With HSE06, we obtain for AuAg4In3 (P-6m2) a theoretical band-gap energy of 0.00 eV.
With HISS, we obtain for CdHg6Te7 (R3m) a theoretical direct gap Eg,dir of 0.400 eV and an orientationally averaged effective hole mass (harmonic average) of 0.074 mₑ.
With LDA, we obtain for titania (R3m) (lattice parameters set to MoO2 values) (remark: without LO-TO splitting) a highest-frequency Γ mode without LO–TO splitting of 748 1/cm. Experimentally, unstrained TiO2 (rutile, P42/mnm) has a highest zone-centre phonon of 826 cm⁻¹ (Raman).
Calculations on Co4HfNbSi4 (Cmmm) (+1.6% [100] uniaxial strain) with HSE06 yield a volume per atom of 12.8 Å^3/atom.
Calculations on Zr4RuCu (Cmmm) with r²SCAN+rVV10 yield a heat of formation of -0.29 eV atom⁻¹.
With EAM (force field), we obtain for Mg3Zr2TiPd6 (Immm) a speed of sound (shear waves, polycrystal) of 2.135 km s⁻¹ and a Debye temperature from elastic wave velocities of 274.6 K.
With r2SCAN, we obtain for TaCo2B2 (I4/mmm) (-2.25% biaxial strain in the (110) plane) (remark: without LO-TO splitting) a highest-frequency Γ mode without LO–TO splitting of 739 1/cm.
Calculations on Mg4PdCu (I422) with BLYP yield a min. optical phonon freq. at Γ (imag. as negative) of 119.8 1/cm.
With r2SCAN, we obtain for AgAl (Amm2) a volume per atom of 17.8 Å^3/atom. In the lab, AgAl (R-3m) shows a volume of 17.18 Å³/atom (diffraction).
Calculations on La2PTe (P4/mmm) with PET-OMat-S (machine-learned potential) yield a min. optical phonon freq. at Γ (imag. as negative) of 62.04 1/cm.
Calculations on SnPbGe7Si (Cm) with BLYP yield a mean density of states in a window of roughly ±0.4 eV centred on EF of 0.135 states/eV per atom.
Calculations on Sn6SiGe3 (R3m) with HISS yield a volume per atom of 29.0 Å^3/atom.
Calculations on RbLiCl2 (P4/nmm) with r2SCAN yield a cell length a of 4.767 angstrom, a cell length c of 9.159 angstrom, a calculated density of 2.606 g cm⁻³, an avg. NN distance rNN of 2.609 angstrom, a shortest Rb–neighbor distance in the first coordination shell of 3.276 angstrom and a maximum first-shell bond length around rubidium of 3.926 angstrom.
With r2SCAN, we obtain for HfPtSi (F-43m) (-2% [001] uniaxial strain) an elastic strain energy of 3.656 meV per atom and an applied uniaxial stress (σ > 0 for tension) of -3.161 GPa.
With r2SCAN, we obtain for ordered CdSe0.5Te0.5 (R3m) (+2% [0001] uniaxial strain) an elastic strain energy of 2.023 meV per atom and an applied uniaxial stress (σ > 0 for tension) of 1.124 GPa.
With PBEsol, we obtain for FrGaTe2 (P6_3/mmc) (remark: without LO-TO splitting) a highest-frequency Γ mode without LO–TO splitting of 179 1/cm.
Calculations on Li2AcGaSe3S (Cm) with SCAN+rVV10 yield a theoretical direct gap Eg,dir of 2.351 eV.
With HSE12s, we obtain for iron monoboride (Cmcm) a theoretical band-gap energy of 0.00 eV. When FeB (Pnma) is measured, the band gap is 0 eV (a metal, no gap).
With PBEsol, we obtain for LiZn2GaS4 (I-42m) (remark: without LO-TO splitting) a highest-frequency Γ mode without LO–TO splitting of 403 1/cm.
Calculations on IrNiSn4 (R-3m) with r²SCAN+rVV10 yield a mean density of states in a window of roughly ±0.2 eV centred on EF of 0.349 states/eV per atom.
With r2SCAN, we obtain for ordered MgSe0.5Te0.5 (R-3m) (at a pressure of 1 GPa) a theoretical direct gap Eg,dir of 1.953 eV.
Calculations on CdBi2SiN4 (I-42m) (at a pressure of 10 GPa) with PBEsol yield a volume per atom of 14.8 Å^3/atom.
With HSE06, we obtain for BeZnSeTe (Pmm2) (+2.4% [001] uniaxial strain) (remark: doubtful: the step to a band edge, which was taken from another method's bands, may not hold here) a theoretical band-gap energy of 2.30 eV.
Calculations on Pt3SeS3Te2 (P3m1) ((0001) plane strained biaxially by +1.2%) with r²SCAN+D3(BJ) yield a mean density of states in a window of roughly ±0.2 eV centred on EF of 0.365 states/eV per atom, an elastic strain energy of 3.227 meV per atom and a mean biaxial stress (tension positive) of 2.050 GPa.
With evGW0@PBEsol, we obtain for RbKO (P4_2/mmc) a theoretical band-gap energy of 2.95 eV.
With r2SCAN, we obtain for ordered In1.5Ga0.5NSb (Cm) an average distance between Sb and its 4 nearest neighbours of 2.759 angstrom.
Calculations on BaAgIn2Ge (Imm2) with HSE06 yield a min. optical phonon freq. at Γ (imag. as negative) of 27.30 1/cm.
Calculations on calcium fluorotitanate (Fm-3m) with M06-SX yield a volume per atom of 17.7 Å^3/atom. In the lab, CaTiF6 (R-3m) shows a volume of 16.99 Å³/atom (diffraction).
With r2SCAN, we obtain for BaSr3SiGe3 (Pmm2) (remark: without LO-TO splitting) a highest-frequency Γ mode without LO–TO splitting of 268 1/cm.
Calculations on Hf2PdSb3 (P-4m2) with PBEsol yield a heat of formation of -0.53 eV atom⁻¹.
Calculations on CaCu (Cmcm) (lattice parameters set to CaAu values) with r²SCAN+SOC yield a mean density of states in a window of roughly ±0.2 eV centred on EF of 0.518 states/eV per atom and an average vF of 5.872 10⁵ m/s.
Calculations on LaCu2BiO2Se2 (P4mm) ((100) plane strained biaxially by +1.5%) with PBEsol (remark: without LO-TO splitting) yield a highest-frequency Γ mode without LO–TO splitting of 418 1/cm.